crystal	space group	system	theory	remark	result	experimental value
Al₃BiAs₂O₁₂	No. 5	-	SevenNet-l3i5 (machine-learned potential)	without LO-TO splitting	ω_max(Γ) 945 cm⁻¹	-
rutile SnO₂	No. 136	-	PBE	without LO-TO splitting	ω_max(Γ) 706 cm⁻¹	highest zone-centre phonon = 782 cm⁻¹ (rutile, single crystal, B2g, Raman active)
GaAs	Fm-3m	on the lattice of InAs	RPBE	-	density of states within about 0.2 eV of the Fermi energy 0.749 states/eV per atom; mean carrier speed at the Fermi energy 7.935 10⁵ m/s	-
CdInAlO4	R3m	-	PBE	-	effective mass of electrons 0.21 m_e	-
In₃ClBr₂	No. 187	-	PBEsol	-	minimum optical phonon frequency ω_min at the Γ point (imaginary modes negative) 23.10 cm⁻¹	-
wurtzite CdTe	No. 186	-	PBE	-	minimum optical phonon frequency ω_min at the Γ point (imaginary modes negative) 28.39 cm⁻¹	-
LiBiS₂	No. 166	-	MS2	-	theoretical E_gap 1.58 eV	-
PtNiTe₂	No. 160	-	PBE+D3(BJ)	-	atomic volume 20.6 Å^3/atom	-
BP	No. 194	-	LDA	-	atomic volume 15.4 Å^3/atom	BP (F-43m): volume = 11.77 Å³/atom (diffraction)
Ga₃AlO₆	No. 146	-	PBE	-	Debye temperature derived from elastic moduli 646.9 K	-
Ga₂AlAs₃	No. 44	under uniaxial strain of +0.8% in the [010] direction	PBE	-	minimum optical phonon frequency ω_min at the Γ point (imaginary modes negative) 75.13 cm⁻¹	-
Sr₂TiNbO₆	No. 123	+1.5% isotropic strain within the (001) plane	WC	-	density of states within about 0.2 eV of the Fermi energy 0.218 states/eV per atom	-
Dy₃FeGe₂	No. 62	-	PBE	-	E_f -0.63 eV atom⁻¹	-
NaMgBO₃	No. 15	+1% axial strain along [100] at fixed cross-section	GLLB-SC	-	theoretical E_gap 7.22 eV	-
NaBiO₂	No. 166	-	MACE-MPA-0 (machine-learned potential)	without LO-TO splitting	ω_max(Γ) 369 cm⁻¹	-
tetragonal SiS₂	-	-	LDA	-	Voigt–Reuss–Hill shear modulus 22.47 GPa; polycrystalline Young's modulus (Hill) 55.57 GPa; elastic tensor component C11 65.44 GPa; elastic tensor component C12 0.48 GPa; elastic tensor component C13 39.90 GPa	-
Sc₂YInO₆	No. 146	+1.5% isotropic strain within the (0001) plane	r2SCAN	doubtful	harmonic average of the effective mass of holes over crystal directions 1.657 m_e	-
Mo2S2SeTe	Pm	-	PBE+D3(BJ)	-	effective mass of electrons 0.70 m_e	-
Pt4Ni2CuAgAl8	Imm2	-	r2SCAN	-	theoretical E_gap 0.00 eV	-
LaFeCu₄In	No. 166	-	PBE	-	E_f -0.11 eV atom⁻¹	-
W₄MoN₅	No. 8	under uniaxial strain of -1% in the [100] direction	PBE	-	longest W–neighbour distance in the first coordination sphere 2.226 Å; average transverse strain 0.363 %	-
In₄GaP₄As	No. 8	(001) plane strained biaxially by +2%, remaining dimensions unchanged	PBE	doubtful: the gap is so narrow that the bands may be inverted	effective mass of electrons 0.03 m_e	-
La₂ScAlO₆	No. 123	-	HSE06	-	theoretical E_gap 4.36 eV	-
CsBa₂	No. 194	in the CsK₂ lattice	r2SCAN	-	theoretical E_gap 0.00 eV	-
Ge₂SiN₄	No. 11	+1% isotropic strain within the (001) plane	MACE-MPA-0 (machine-learned potential)	-	atomic volume 12.1 Å^3/atom	-
In₃Li₅O₄	No. 3	-	r2SCAN	-	E_f -1.41 eV atom⁻¹	-
ScCoTe	No. 215	-	SevenNet-l3i5 (machine-learned potential)	-	highest Γ-point phonon frequency of the simulation cell 278.5 cm⁻¹; E − E(F4̄3m ordering) 484.7 meV/atom	-
WMo₇N₈	No. 8	-	r2SCAN	-	density of states within about 0.4 eV of the Fermi energy 0.355 states/eV per atom	-
ZrN	No. 225	in the TiN lattice	PBEsol	-	density of states within about 0.2 eV of the Fermi energy 0.252 states/eV per atom; mean carrier speed at the Fermi energy 12.37 10⁵ m/s; Voigt–Reuss–Hill shear modulus 257.3 GPa; polycrystalline Young's modulus (Hill) 684.2 GPa; elastic tensor component C11 1512 GPa; elastic tensor component C12 247.6 GPa	unstrained ZrN (cubic rocksalt, Fm-3m): shear modulus = 157 GPa; unstrained ZrN (fcc, Fm-3m): Young's modulus = 510 GPa
LaFe₄P₁₂	No. 204	-	MACE-MPA-0 (machine-learned potential)	-	E_f -0.62 eV atom⁻¹	-
Sc4InN5	C2/m	+1% uniaxial strain along [100]	PBE	-	theoretical E_gap 0.71 eV	-
CdTiCl₆	-	2D form	HSE06	-	theoretical E_gap 3.36 eV	-